Calculated properties

MgCd2ZnSe4 [Amm2], -1.2% uniaxial strain along [100]; PBEsol (remark: doubtful); average high-frequency dielectric constant 6.972; n∞ (orientational average) 2.640
Cr2Fe2C [P4/mmm]; r2SCAN (remark: doubtful); average DOS within approximately ±0.2 eV of the Fermi level 0.824 states/eV per atom
Cu3Au-type La3In; LDA; bulk modulus B0 46 GPa
ordered Sr0.5Ca0.5TaO3 [#121]; r2SCAN; volume per atom 12.7 Å3/atom
GeSi2O6 [#5], +2.4% biaxial strain in the (001) plane; SevenNet-l3i5 (machine-learned potential); volume per atom 14.2 Å3/atom
CaNi5 [#191]; PBEsol; net magnetic moment μ 0.37 Bohr magnetons per atom
NiSi3P4 [#121], -0.75% biaxial strain in the (110) plane; PBEsol; elastic strain energy 1.422 meV/atom; direction-averaged in-plane stress σip (positive for tension) -1.731 GPa
Zn2SSe, sheet; PBEsol; mean nearest-neighbour distance 2.454 angstrom; vertical distance between the top and bottom atoms 2.978 angstrom; lattice parameter a 3.530 angstrom; mean first-shell distance ⟨R⟩ for the Zn site 2.508 angstrom
ordered Ga0.5Al0.5Sb [#6], -0.8% uniaxial strain along [010]; PBEsol; CBM effective mass 0.04 m_e
Fe3AlB [#221]; PBE; net magnetic moment μ 0.81 Bohr magnetons per atom
ordered In0.25Ga0.25Al0.5Sb [#115]; PET-OMat-S (machine-learned potential); volume per atom 31.7 Å3/atom
YTe [#187], +1.5% biaxial strain in the (0001) plane; MACE-MPA-0 (machine-learned potential); volume per atom 29.9 Å3/atom; vs experiment: unstrained YTe (Fm-3m): volume = 28.57 Å³/atom (diffraction)